Calculated properties

PbTaSe$_2$ (space group P$\bar{6}$m2) / vdW-DF2 / V/N: 27.4 Å³ per atom; vs expt.: volume = 23.96 Å³/atom (diffraction)
hexagonal Pd2Ge (space group P-62m) / rev-vdW-DF2 / V/N: 15.1 Å³ per atom
pentaniobium trisilicide (space group I4/mcm) / RPBE / V/N: 16.5 Å³ per atom; vs expt.: volume = 16.03 Å³/atom (diffraction)
antifluorite K2O (space group Fm-3m) / revTPSS / V/N: 22.0 Å³ per atom; vs expt.: volume = 22.22 Å³/atom (diffraction)
Ba$_4$Ga$_4$SnSe$_{12}$ (space group P$\bar{4}$2$_1$c) / r2SCAN0 / V/N: 29.3 Å³ per atom; vs expt.: volume = 28.69 Å³/atom (153 K, diffraction)
Ba$_2$InSbSe$_5$ (space group Cmc2$_1$) / vdW-DF3-opt2 / V/N: 29.8 Å³ per atom; vs expt.: volume = 29.56 Å³/atom (153 K, diffraction)
Ga$_4$SnSe$_7$ (space group Pc) / optB86b-vdW / V/N: 26.7 Å³ per atom; vs expt.: volume = 26.25 Å³/atom (293 K, diffraction)
Ni2SiO4 (space group Fd-3m) / GGA-PBE / V/N: 9.6 Å³ per atom; vs expt.: volume = 9.30 Å³/atom (293 K, diffraction)
niobium triselenide (space group P2$_1$/m) / BLYP (remark: it relaxed far from the starting structure) / V/N: 43.7 Å³ per atom; vs expt.: volume = 21.24 Å³/atom (diffraction)
palladium monoselenide (space group P4$_2$/mbc) / HSE06 / V/N: 19.9 Å³ per atom; vs expt.: volume = 19.50 Å³/atom (153 K, diffraction)
marcasite-type osmium diphosphide / PBE0 / V/N: 14.5 Å³ per atom; vs expt.: volume = 14.45 Å³/atom (120 K, diffraction)
CCoTS (space group I$\bar{4}$2m) / HSE06 / V/N: 20.0 Å³ per atom; vs expt.: volume = 19.63 Å³/atom (diffraction)